Computed values

Calculations on BiSeBr (space group P63mc, hexagonal) (biaxially strained by +0.75% in the (0001) plane) with RS-DDH+SOC yield a calculated band gap of 1.2 eV. When unstrained BiSeBr (Pnma) is measured, the optical gap is 1.5 eV (light polarised E parallel to c).
Calculations on VTi3CN (space group Imm2, orthorhombic) with DFT-PBEsol yield a lowest q = 0 optical phonon frequency ν_opt (minus sign if imaginary) of 209.6 cm⁻¹, a λ of 0.272 and an electron MFP at 300 K of 5.583 nm.
With r2SCAN+D4, we obtain for SrLiNaSiO4 (space group I-4, tetragonal) (biaxially strained by -1% in the (001) plane) a cell volume per atom of 12 A^3/atom.
Calculations on TiIrCoGe (space group I-4m2) with DFT (r2SCAN) (remark: without LO-TO splitting) yield a highest-frequency Γ mode without LO–TO splitting of 297 cm⁻¹.
Calculations on B20 NiSi with DFT-PBEsol yield a cell volume per atom of 11 A^3/atom. In the lab, NiSi (Pnma) shows a volume of 12.09 Å³/atom (diffraction).
With DD-r2SCANH+SOC, we obtain for AsF4 (space group P1, triclinic) a calculated minimum direct band gap of 9.505 eV.
With DFT (r2SCAN), we obtain for AgCuAl2 (space group R3m) an electron-phonon resistivity at 300 K of 10 μΩ·cm.
With MACE-MPA-0 (machine-learned potential), we obtain for PbAg2Br4 (space group C2/m, monoclinic) a cell volume per atom of 35 A^3/atom.
Calculations on Pb4SSe2Te (space group R3m) (at 6 GPa) with mBEEF yield a cell volume per atom of 27 A^3/atom.
Calculations on InCu4Ag (space group F-43m, cubic) with DFT (r2SCAN) yield a cell volume per atom of 14 A^3/atom.
With DFT-PBEsol, we obtain for Zn2CdMgSe4 (space group Pmm2, orthorhombic) a cell volume per atom of 25 A^3/atom.
Calculations on AlGa2InAs4 (space group Cm, monoclinic) (in the InGa2AlP4 lattice) with r2SCAN+rVV10 yield a calculated band gap of 1.4 eV.
Calculations on PbMg2ZnSe4 (space group Pm) (on the lattice of PbCd2ZnSe4) with DFT-PBEsol (remark: without LO-TO splitting) yield a highest-frequency Γ mode without LO–TO splitting of 272 cm⁻¹.
Calculations on ordered In0.2Ga0.8Sb (space group R3m, rhombohedral) (under 6 GPa pressure) with PET-OMAD-S (machine-learned potential) yield a cell volume per atom of 27 A^3/atom.
Calculations on cubic MoBaO3 (ε_[111] = -3%, uniaxial) with hybrid DFT (HSE06) (remark: without LO-TO splitting) yield a highest-frequency Γ mode without LO–TO splitting of 566 cm⁻¹.
Calculations on PdRh (space group P-6m2, hexagonal) (in the PtPd lattice) with HSE12 yield a calculated band gap of 0.0 eV.
Calculations on Hf3C2N (space group I4/mmm, tetragonal) with DFT-PBEsol yield a cell volume per atom of 12 A^3/atom.
With r2SCAN+rVV10, we obtain for ordered AlP0.5Sb0.5 (space group R3m, rhombohedral) ((10-10)-plane biaxial strain: -4.5%, cell clamped out of plane) a ΔE vs. the undeformed cell of 58.91 meV per atom and a mean in-plane stress (negative in compression) of -9.287 GPa.
Calculations on ZnCd2Se2Te (space group P3m1, trigonal) with DFT (r2SCAN) yield a lowest q = 0 optical phonon frequency ν_opt (minus sign if imaginary) of 31.10 cm⁻¹, an average lattice thermal conductivity at 300 K of 6.683 W/m·K, a 300 K lattice thermal conductivity (LTC) transverse to the c axis of 6.946 W/m·K, a κ_ph ∥ c at 300 K of 6.157 W/m·K and a mean phonon thermal conductivity κ_ph at 300 K, excluding phonon-isotope scattering of 6.827 W/m·K.
Calculations on Pd4S (space group P-421c) with DFT (r2SCAN) yield a lattice parameter a of 5.150 angstrom, a unit-cell parameter c of 5.616 angstrom, a density of 10.21 g/cm3, a mean NN distance of 2.345 angstrom, a distance from sulfur to the closest atom in its first coordination shell of 2.345 angstrom and a maximum distance from S to its first-shell neighbors of 2.486 angstrom. In the lab, it shows a = 5.115, c = 5.59 Å (tetragonal, Pd4Se type) and a density of 10.27 g/cm³ (single crystal, 298 K).
With DFT (LDA), we obtain for CuCaTeF (space group P4/nmm, tetragonal) (biaxially strained by -1.5% in the (001) plane) a ΔE vs. the undeformed cell of 2.620 meV per atom and a mean in-plane stress (negative in compression) of -1.611 GPa.
With SevenNet-0 (machine-learned potential), we obtain for Ga4BSb5 (space group R3m) (remark: without LO-TO splitting) a highest-frequency Γ mode without LO–TO splitting of 453 cm⁻¹.
Calculations on Al2NP (space group Pmc21, orthorhombic) with M06-HF yield a calculated minimum direct band gap of 6.177 eV.
Calculations on Hf3TaN (space group Pm-3m) with hybrid DFT (HSE06) (remark: without LO-TO splitting) yield a highest-frequency Γ mode without LO–TO splitting of 517 cm⁻¹.
Calculations on Li5NBr2 (space group Immm) (+3.38% shear strain between [010] and [100]) with rSCAN yield a ΔE vs. the undeformed cell of 1.511 meV per atom and a shear component of the stress tensor of 0.835 GPa.
Calculations on TiSiC2 (space group Cm, monoclinic) with DFT-PBEsol (remark: doubtful) yield an average high-frequency dielectric constant of 12.99 and a long-wavelength refractive index n_∞ averaged over polarisation directions of 3.604.
With PBEsol+D3(BJ), we obtain for InAlBaO4 (space group P63, hexagonal) (remark: doubtful: the cell and its end members may not have kept one structure) a BaAl2O4–BaIn2O4 mixing energy (P6322 endmembers as reference) of 2.965 meV per atom.
With hybrid DFT (HSE06), we obtain for Mo2SrBaO8 (space group Pm, monoclinic) (biaxially strained by -0.8% in the (100) plane) a lowest q = 0 optical phonon frequency ν_opt (minus sign if imaginary) of 42.85 cm⁻¹.
With DFT-PBEsol, we obtain for PoAlGaS4 (space group I-4) an ε(0) of 13.
Calculations on CdZn3Hg2S5Se (space group Cm) (+2.4% biaxial strain in the (001) plane) with PET-MAD-S 1.6+D3(BJ) (machine-learned potential) (remark: without LO-TO splitting) yield a highest-frequency Γ mode without LO–TO splitting of 315 cm⁻¹.
Calculations on TaNb2HfN4 (space group P3m1, trigonal) with r2SCAN+SOC yield a cell volume per atom of 11 A^3/atom.
Calculations on ordered Cu5Sn0.5Ge0.5 (space group C2/m, monoclinic) (under 1.5 GPa pressure) with SG4 yield a cell volume per atom of 12 A^3/atom.